DFT results

monoclinic Ni$_2$Pt (space group C2/m) was studied in r2SCAN meta-GGA, where its formation energy per atom equals 0.0 eV/atom. Within r²SCAN+rVV10, the (0001) surface of Sr4Ca3Cd4Sb4Te5 (space group R-3m) is found to have a surface energy per unit area of 0.5 J m-2. Within r²SCAN+rVV10, monoclinic LaAgTe$_2$ (space group P2$_1$/c) is found to have a formation energy per atom of -1.2 eV/atom. cubic Ca$_{16}$PtS$_{15}$ (space group Im$\bar{3}$m) was studied in HSE06 hybrid DFT, where its computed SOC-corrected band gap equals 3.60 eV. A neutral hafnium vacancy defect ($\mathrm{Vac_{Hf}}$) in cubic ScHf$_3$Pt$_4$Ge$_4$ (space group P$\bar{4}$3m) was studied in r2SCAN meta-GGA, where its vacancy-induced change in total magnetic moment equals 0.00 μ_B. Within r²SCAN+rVV10, B3 CaTe is found to have a volume per atom of 44 Å^3/atom. Measurements on CaTe (Fm-3m) find a volume of 31.93 Å³/atom (diffraction). Within r2SCAN meta-GGA, a (0001)-oriented trigonal Mg$_2$Hf$_2$C surface (space group P$\bar{3}$m1) is found to have a surface energy per unit area of 0.9 J m-2. Within r2SCAN meta-GGA, La3MnSi5 (space group Imma) is found to have a shear elastic modulus of 52 GPa and a Young's modulus E of 129 GPa.